DFT results

YRh$_{2}$Sn (space group P6$_{3}$/mmc) by DFT (r2SCAN) → volume 19.4 Å3/atom
Sr$_{5}$Mg$_{4}$Al (space group P4/mmm) by DFT (r2SCAN) → volume 35.6 Å3/atom
La$_{2}$Fe$_{12}$Si$_{7}$ (space group P$\bar{6}$) by DFT (r2SCAN) → volume 14.1 Å3/atom
MoPd4Pt4 (space group I4/mmm) by DFT (r2SCAN) → volume 15.0 Å3/atom
TiPt$_{8}$Cu$_{2}$ (space group C2/m) by DFT (r2SCAN) → volume 14.6 Å3/atom
Y$_{3}$Mg$_{3}$Pt$_{2}$Ag (space group P$\bar{6}$2m) by DFT (r2SCAN) → volume 21.8 Å3/atom
Rb2LiRuCl6 (space group P-3m1) by r²SCAN+rVV10 → volume 24.4 Å3/atom
MgTi2Pt3 (space group Cmmm) by DFT (r2SCAN) → volume 15.4 Å3/atom
Sr4PdAg3 (space group Pmm2) by DFT (r2SCAN) → volume 30.5 Å3/atom
Ti4Ir7Si6 (space group Im-3m) by DFT (r2SCAN) → volume 14.4 Å3/atom
AgAlSn (space group P$\bar{1}$) by DFT (r2SCAN) → volume 20.5 Å3/atom
CaGa$_{2}$Sb$_{2}$O$_{7}$ (space group R32) by DFT (r2SCAN) → volume 15.9 Å3/atom
CsRb$_{2}$PuI$_{8}$ (space group P2/m) by r²SCAN+U → volume 46.0 Å3/atom
NaPbErCl$_{6}$ (space group P$\bar{3}$1c) by r²SCAN+rVV10 → volume 27.8 Å3/atom
Ca2Cu5Al5 (space group Pmmm) by DFT (r2SCAN) → volume 16.5 Å3/atom
TaWSe$_{4}$ (space group P$\bar{6}$m2) by r²SCAN+rVV10 → volume 21.5 Å3/atom
Ta$_{5}$RhIr$_{4}$ (space group P4/mmm) by DFT (r2SCAN) → volume 15.8 Å3/atom
C$_{17}$H$_{10}$ClN$_{3}$O$_{2}$ (space group P$\bar{1}$) by r²SCAN+rVV10 → volume 9.8 Å3/atom
Ti$_{4}$C$_{3}$N (space group Pm$\bar{3}$m) by DFT (r2SCAN) → volume 9.9 Å3/atom
La$_{4}$NiAu$_{3}$ (space group Pmm2) by DFT (r2SCAN) → volume 26.6 Å3/atom
Sm₂PuN₄ (space group Pbam) by DFT (r2SCAN) → volume 14.7 Å3/atom
Ba3TaNb4O15 (space group P4/mbm) by DFT (r2SCAN) → volume 13.9 Å3/atom
Rb$_{3}$KNa$_{2}$Bi$_{2}$ (space group P3m1) by r²SCAN+rVV10 → volume 41.6 Å3/atom
La2Pt2Te (space group P4/mbm) by r²SCAN+rVV10 → volume 24.9 Å3/atom
PuMg$_{2}$H$_{7}$ (space group P4$_{1}$2$_{1}$2) by DFT (r2SCAN) → volume 8.8 Å3/atom
CsRb$_{2}$Mg$_{2}$Cl$_{7}$ (space group I4/mmm) by r²SCAN+rVV10 → volume 27.2 Å3/atom
Tl₄Y₃US₈ (space group R3̄m) by r²SCAN+rVV10 → volume 26.1 Å3/atom
K$_{2}$NaIrCl$_{6}$ (space group I4/m) by r²SCAN+rVV10 → volume 24.4 Å3/atom
Sr$_{3}$Ga$_{10}$TiO$_{20}$ (space group C2/m) by DFT (r2SCAN) → volume 12.9 Å3/atom
HfCu3Si2 (space group C2/m) by DFT (r2SCAN) → volume 13.8 Å3/atom
CaSn(H$_{2}$PO$_{2}$)$_{6}$ (space group R$\bar{3}$) by r²SCAN+rVV10 → volume 11.9 Å3/atom; vs experimental value: volume = 12.52 Å³/atom (100 K, diffraction)
LaCoNiP$_{2}$ (space group I$\bar{4}$m2) by DFT (r2SCAN) → volume 16.1 Å3/atom